Simulation summary

formula & space group & case & lab value & method & remark & result \\
\hline
MnFeCo2Ni4 & Pmm2 & +1% biaxial strain in the (010) plane & - & RPBE & - & density of states N(E) averaged over approximately E$_{F}$ ± 0.2 eV 0.856 states/eV per atom; near-E$_{F}$ spin polarization -44.16 %; max. atomic spin moment m$_{s}$ 3.231 μ_B \\
theta-CuGa$_{2}$ & - & - & volume 15.59 Å³/atom (diffraction) & r2SCAN & - & atomic volume 15.2 Å³/atom \\
SmNiB2 & P41 & - & - & PBE & - & cell parameter a 3.915 angstrom; unit-cell parameter c 14.87 angstrom \\
Sr$_{2}$MnCoO$_{6}$ & P4/mmm, No. 123 & uniaxial strain ε = -1% along [110] & - & PBEsol & - & average lateral strain 0.298 % \\
Pt2Ni3Cu5 & C2/m & +3% uniaxial strain along [100] & - & WC & doubtful & density of states N(E) averaged over approximately E$_{F}$ ± 0.2 eV 0.689 states/eV per atom \\
Eu2STe & P4/mmm & - & - & MACE-MPA-0 (machine-learned potential) & without LO-TO splitting & highest optical phonon frequency at Γ 154 cm⁻¹ \\
MoGeSi & P4/mmm, No. 123 & +1.5% biaxial strain in (001), no Poisson relaxation & - & WC & - & density of states N(E) averaged over approximately E$_{F}$ ± 0.2 eV 0.146 states/eV per atom \\
Mo$_{6}$GaAl & Pm$\bar{3}$, No. 200 & - & - & MACE-MPA-0 (machine-learned potential) & - & bulk modulus 272 GPa \\
Re$_{2}$Zn & I4/mmm, No. 139 & - & - & PBEsol & without LO-TO splitting & highest optical phonon frequency at Γ 226 cm⁻¹ \\
LuYGa2O6 & P4/mmm & - & - & PBE & - & electron effective mass 0.51 m_0 \\
AlSb & R$\bar{3}$m, No. 166 & pressurized to 4 GPa & AlSb (F-43m) at ambient pressure: highest zone-centre phonon 319 cm⁻¹ (infrared reststrahlen reflectivity) & PBEsol & without LO-TO splitting & highest optical phonon frequency at Γ 220 cm⁻¹ \\
InBPSb & R3m, No. 160 & - & - & PET-OMat-S (machine-learned potential) & - & atomic volume 22.3 Å³/atom \\
ScInN$_{2}$ & R$\bar{3}$m, No. 166 & biaxial ε$_{∥}$ = +3%, (10$\bar{1}$0) plane & - & PET-OMAD-S+D3(BJ) (machine-learned potential) & - & lowest zone-center optical phonon frequency (negative if imaginary) 112.2 cm⁻¹ \\
B1 CaSe & - & - & static permittivity 7.8 & r2SCAN & - & static dielectric constant ε$_{0}$ 11.0 \\
BeCdNCl & P3m1, No. 156 & pressurized to 10 GPa & - & GLLB-SC & - & calculated minimum direct energy gap 1.684 eV \\
InAlPAs & Pmm2, No. 25 & biaxial ε$_{∥}$ = +3%, (001) plane & - & PET-OMat-S (machine-learned potential) & - & atomic volume 25.5 Å³/atom \\
SbI$_{3}$ & - & atomically thin sheet, in-plane ε$_{xx}$ = ε$_{yy}$ = -1.6% & - & LDA & - & EA 3.77 eV \\
In$_{2}$VPO$_{8}$ & Amm2, No. 38 & biaxial ε$_{∥}$ = +3.6%, (001) plane & - & PET-OMAD-S (machine-learned potential) & - & atomic volume 13.4 Å³/atom \\
CsCl-type LiPb & - & - & - & PBEsol & - & density of states N(E) averaged over approximately E$_{F}$ ± 0.2 eV 0.342 states/eV per atom; Fermi velocity averaged over the Fermi surface 13.97 10⁵ m/s; polycrystalline shear modulus in the Voigt-Reuss-Hill approximation 13.18 GPa; Hill-averaged Young's modulus 35.31 GPa; c$_{11}$ 48.33 GPa; c$_{12}$ 30.97 GPa \\
V$_{3}$MoO$_{6}$ & R3, No. 146 & at the lattice parameters of Nb$_{3}$MoO$_{6}$ & - & PBEsol & doubtful & density of states N(E) averaged over approximately E$_{F}$ ± 0.2 eV 0.370 states/eV per atom; near-E$_{F}$ spin polarization 45.70 %; max. atomic spin moment m$_{s}$ 1.320 μ_B \\
LiNiP$_{2}$ & P2$_{1}$/c, No. 14 & - & - & PBE & - & cell parameter a 4.942 angstrom; unit-cell edge length b 4.928 angstrom; unit-cell parameter c 10.19 angstrom; lattice parameter β (conventional cell) 114.6 ° \\
wurtzite InN & P63mc & +2% biaxial strain in the (0001) plane & - & PBEsol & - & strain energy 8.807 meV/atom; direction-averaged in-plane stress σ$_{ip}$ (positive for tension) 4.750 GPa \\
CuSnO$_{3}$ & C2/m, No. 12 & - & - & PBEsol & - & magnetic moment 0.20 μB per atom \\
B2 AlCo & - & - & - & PBEsol & - & atomic volume 11.2 Å³/atom \\